DFT results

formula & space group & functional & remark & formation energy [eV per atom] & observed \\
\hline
LaRh2 & P63/mmc, #194 & r2SCAN+SOC & doubtful: it includes the strain energy of another functional's geometry & -0.67 & - \\
NiAu2 & I4/mmm, #139 & MACE-MPA-0 (machine-learned potential) & - & 0.06 & - \\
D024 TiPt3 & P63/mmc & optB86b-vdW & doubtful: it includes the strain energy of another functional's geometry & -0.87 & - \\
Ba2SrBi2 & P-3m1 & DFT (r2SCAN) & - & -1.10 & - \\
ZrPtIn & F-43m, #216 & PET-OMat-S (machine-learned potential) & - & -0.73 & - \\
CdVO3 & P-1, #2 & r2SCAN+D3(BJ) & doubtful & -2.05 & - \\
Pd2Au7CuSn6 & Pm & r2SCAN+D3(BJ) & - & -0.13 & - \\
ZrNb4Mn5 & P4/mmm, #123 & PET-OMat-S (machine-learned potential) & - & -0.13 & - \\
Cr16CoNi & C2/m, #12 & DFT (r2SCAN) & doubtful: the run may have ended in a false, metastable or unconverged electronic or spin state & 0.33 & - \\
CoNiAu2Sn8 & I4/mmm, #139 & hybrid DFT (HSE06) & - & -0.02 & - \\
CaLa2Zn & Immm, #71 & N12 & - & -0.03 & - \\
Ti4Sb4TeSe3 & C2 & DFT (PBEsol) & - & -0.66 & - \\
Ta4Ni3PtSi4 & P-43m, #215 & PET-OMat-S (machine-learned potential) & - & -0.34 & - \\
Al5PSb4 & Imm2 & SCAN & doubtful: it includes the strain energy of another functional's geometry & -0.28 & - \\
Ta2NbP3 & R32, #155 & TM & doubtful: it includes the strain energy of another functional's geometry & -1.03 & - \\
Lu2Ge2O7 & C2/m & DFT (r2SCAN) & - & -2.84 & - \\
Ti2V2Si3 & C2/m, #12 & SG4 & doubtful: it includes the strain energy of another functional's geometry & -0.56 & - \\
HfSnO4 & I41/amd, #141 & mBEEF & doubtful: it includes the strain energy of another functional's geometry & -2.54 & - \\
TiTaWRu & P4mm, #99 & r2SCAN+rVV10 & - & -0.37 & - \\
ordered BaSi0.25Ge1.75 & R3, #146 & DFT (PBEsol) & - & -0.51 & - \\
SrCaNH & Imma, #74 & PET-OMAD-S (machine-learned potential) & - & -0.78 & - \\
Ti2Ni & Fd-3m, #227 & optB88-vdW & doubtful: it includes the strain energy of another functional's geometry & -0.29 & formation enthalpy -75.9 kJ/mol (solution calorimetry in liquid Al) \\
Hf2CBi & P63/mmc & SOGGA & doubtful: it includes the strain energy of another functional's geometry & -0.69 & - \\
Ni4Cu3Al & I4/mmm, #139 & hybrid DFT (HSE06) & doubtful: it includes the strain energy of another functional's geometry & -0.11 & - \\